Crystal & Space group & Theory & Calculated band gap [eV] & experimental value \\
\hline
Cd5(BO3)3Cl & Cm & DFT (r2SCAN) & 2.44 & - \\
eulytite (Bi4Si3O12) & - & DFT (r2SCAN) & 4.57 & optical gap = 4.35 eV (single crystal, transmission cut-off wavelength) \\
KLiCdTe2 & P3m1 & G0W0 with spin-orbit coupling & 2.17 & - \\
VMoO5(OH) & P1 & hybrid DFT (HSE06) & 2.86 & - \\
BiB3S6 & R3 & hybrid DFT (HSE06) & 3.06 & - \\
Sr3Cd3Sb4 & I-43d & hybrid DFT (HSE06) & 1.02 & - \\
Ca2Ag2Sn2Te5 & P-3m1 & hybrid DFT (HSE06) & 1.07 & - \\
SrPb2N2 & P-3m1 & DFT (r2SCAN) & 0.72 & - \\
NbSe2I2 & C2/m & DD-r²SCANH with spin-orbit coupling & 2.02 & - \\
LiAlF4 & C2/m & hybrid DFT (HSE06) & 9.27 & - \\
Mg3AsN & Cmcm & hybrid DFT (HSE06) & 0.00 & - \\
AgPbSeI & P3m1 & hybrid DFT (HSE06) & 1.68 & - \\